DFT results

* TiMo₄Mn₃ in R-3m: DFT (r2SCAN) ρ_calc 8.52 g/cm3, decomposition energy (negative if stable) 185 meV atom⁻¹, E_coh per atom 4.51 eV/atom, DOS at the Fermi level 0.94 per eV per atom
* K2MgMn2P2F2 in I4/mmm: DFT (r2SCAN) ρ_calc 3.41 g/cm3, decomposition energy (negative if stable) 45 meV atom⁻¹, E_coh per atom 3.76 eV/atom
* FeScSe₃ in Cmc2₁: r²SCAN+rVV10 mean atomic volume 24.3 Å³ per atom
* PtSi2O6 in P21/c: DFT (r2SCAN) magnetic moment 0.00 μ_B/atom
* RaAc₂O₄ in Pnma: hybrid DFT (HSE06) mean atomic volume 19.9 Å³ per atom
* SrAg₃GaSe₄ in Pca2₁: DFT (r2SCAN) magnetic moment 0.00 μ_B/atom
* (211) MnGe surface in P4/mmm: DFT (r2SCAN) surface energy γ 0.82 J m⁻²
* Sr7Sn(BO3)6 in R-3: DFT (r2SCAN) mean atomic volume 13.0 Å³ per atom
* Gd₃O₄ in C2/m: r²SCAN+rVV10 heat of formation -3.56 eV/atom
* KTmAgO₂ in Pc: DFT (r2SCAN) (remark: 4f moments left out) magnetic moment 0.00 μ_B/atom
* Ga₂SnVO₄ in P-1: r²SCAN+U+rVV10 mean atomic volume 13.0 Å³ per atom
* Cr₂ZrGeSe₆ in Fdd2: DFT (r2SCAN) magnetic moment 0.60 μ_B/atom
* NbVMn₄ in P1: DFT (r2SCAN) ρ_calc 7.15 g/cm3, E_coh per atom 3.96 eV/atom, DOS at the Fermi level 0.804 per eV per atom
* Fe₅S₈ in P4₃32: r²SCAN+rVV10 heat of formation -0.43 eV/atom
* Mn2WO7 in P21/c: r²SCAN+U+rVV10 mean atomic volume 10.1 Å³ per atom
* half-Heusler TiIrAs: DFT (r2SCAN) calculated band gap Eg 1.13 eV
* La2MoO6 in Pm, no spin: DFT (r2SCAN) mean atomic volume 13.5 Å³ per atom; vs experimental value: La2MoO6 (I-42m): volume 14.85 Å³/atom (diffraction)
* NaFeO(SeO3) in P21/c: r²SCAN+U+rVV10 magnetic moment 0.00 μ_B/atom
* RbSrSnNbO₆ in F-43m: DFT (r2SCAN) magnetic moment 0.00 μ_B/atom
* Ti3CrC in P2/m: DFT (r2SCAN) (remark: the magnetic order is undecided) max. atomic moment 2.18 Bohr magnetons, saturation magnetic polarisation Js 0.25 T, magnitude of the spin polarisation P at the Fermi energy 52 %, energy advantage of parallel spin alignment over the best alternative arrangement 0.0 meV per magnetic atom
* AgCu2AsO4 in I-42m: r²SCAN+rVV10 ρ_calc 6.41 g/cm3, decomposition energy (negative if stable) 140 meV atom⁻¹, E_coh per atom 4.01 eV/atom, DOS at the Fermi level 0.27 per eV per atom
* ZnVO2 in R-3m: DFT (r2SCAN) shear modulus μ 74 GPa, tensile modulus 196 GPa
* PbTiO₃ in Pbcm: G0W0 with spin-orbit coupling calculated band gap Eg 4.69 eV
* In₂Al₃N₅ in P2₁: DFT (r2SCAN) ρ_calc 5.18 g/cm3, decomposition energy (negative if stable) 14 meV atom⁻¹, E_coh per atom 4.96 eV/atom